Calculated properties

HISS gives trigonal V₂Mo₄C₃ in #157 a calculated E_gap of 0.0 eV. r2SCAN meta-GGA predicts that monoclinic NaO₂Cl in #15 (uniaxial strain ε = +1% along [001]) has an atomic volume of 15 Å3/atom. r²SCAN+D3(BJ)-ATM predicts that tetragonal Mo₃Ti in #123 has an enthalpy of formation of -0.1 eV/atom. N12 gives orthorhombic CdIr₂Y₂ in #71 an enthalpy of formation of -0.6 eV/atom. SevenNet-0 (machine-learned potential) predicts that hexagonal SrCsCO₃F in #187 has a lowest zone-centre optic mode frequency (negative when imaginary) of 80.60 1/cm. DFT-LDA predicts that orthorhombic MgAs₂ in #33 has a m_h* (harmonic average over directions) of 0.792 m0. rVV10 predicts that rhombohedral As₂SSe₂ in #166 (under biaxial strain of -3% in the (0001) plane) has a calculated direct gap E_g,dir of 0.524 eV. GGA-PBEsol gives orthorhombic Al₃BP₃Sb in #38 an electron effective mass of 0.33 m0. r2SCAN meta-GGA predicts that orthorhombic W₃TaTi₂ in #65 has an atomic volume of 16 Å3/atom. GGA-PBEsol predicts that Y3Sc2In2N7 in R-3m has an enthalpy of formation of -1.3 eV/atom. In the lab, BaSi2 (Pnma) shows a bulk modulus of 27.9 GPa. GGA-PBEsol gives trigonal BaSi2 in P-3m1 a bulk modulus B of 58 GPa. HSE06 hybrid DFT gives rhombohedral WCdCa₂O₆ in #146 an enthalpy of formation of -2.4 eV/atom. GGA-PBEsol gives orthorhombic Sn₂Pb₂S₃Te in #47 a highest zone-center phonon frequency of the computed cell of 221.2 1/cm. r²SCAN+rVV10 gives trigonal Zn₇MgSSe₇ in #156 an enthalpy of formation of -0.9 eV/atom. PET-OMAD-S (machine-learned potential) gives Pd10CdIn in C2/m a polycrystalline transverse sound velocity of 2.031 km s⁻¹ and a Debye temperature Θ_D from the average sound velocity of 275.4 K. GGA-PBEsol gives rhombohedral PtV₄ in #166 a bulk modulus B of 229 GPa. r²SCAN+rVV10 predicts that monoclinic RbCsH₄N₂ in #6 has a calculated E_gap of 2.5 eV. As measured, InTe (I4/mcm) has a density of 6.29 g/cm³ (298 K). HSE06+D3 gives trigonal InTe in #164 (remark: doubtful: two programs disagree under rVV10) a theoretical density of 5.563 g/cm³. r2SCAN meta-GGA gives trigonal AlB₇N₈ in #156 (under biaxial strain of -0.5% in the (0001) plane) an a-axis lattice constant of 2.606 Å, a c-axis lattice parameter of 17.38 Å, a theoretical density of 3.487 g/cm³, an average nearest-neighbor distance of 1.574 Å, a minimum distance from B to its nearest neighbors of 1.532 Å and a largest B–ligand distance in the first coordination shell of 1.597 Å. r2SCAN meta-GGA predicts that orthorhombic CuNi₂Mg₃ in #65 has a theoretical density of 4.956 g/cm³, an average nearest-neighbor distance of 2.623 Å, an a-axis lattice constant of 4.345 Å, a b-axis length of 13.04 Å, a c-axis lattice parameter of 3.001 Å and an average distance from the Ni site to its 14 nearest neighbors of 2.813 Å. HISS gives Pd7Cd in Fm-3m a calculated E_gap of 0.0 eV. In the lab, unstrained AlSb (F-43m) shows a density of 4.18 g/cm³ (solid at its melting point). r2SCAN meta-GGA predicts that AlSb in F-43m (+1% uniaxial strain along [110]) has a theoretical density of 4.158 g/cm³, an average nearest-neighbor distance of 2.678 Å, a minimum distance from Al to its nearest neighbors of 2.678 Å, a largest Al–ligand distance in the first coordination shell of 2.686 Å and an average Poisson strain of -0.246 %. r2SCAN meta-GGA gives cubic InZnCu in #216 a theoretical density of 7.506 g/cm³, an average nearest-neighbor distance of 2.597 Å, an a-axis lattice constant of 5.997 Å and an average distance from the Cu site to its 8 nearest neighbors of 2.597 Å. r2SCAN meta-GGA predicts that tetragonal Tl₂Ba₃O₅Se in #123 has a lowest zone-centre optic mode frequency (negative when imaginary) of -73.14 1/cm.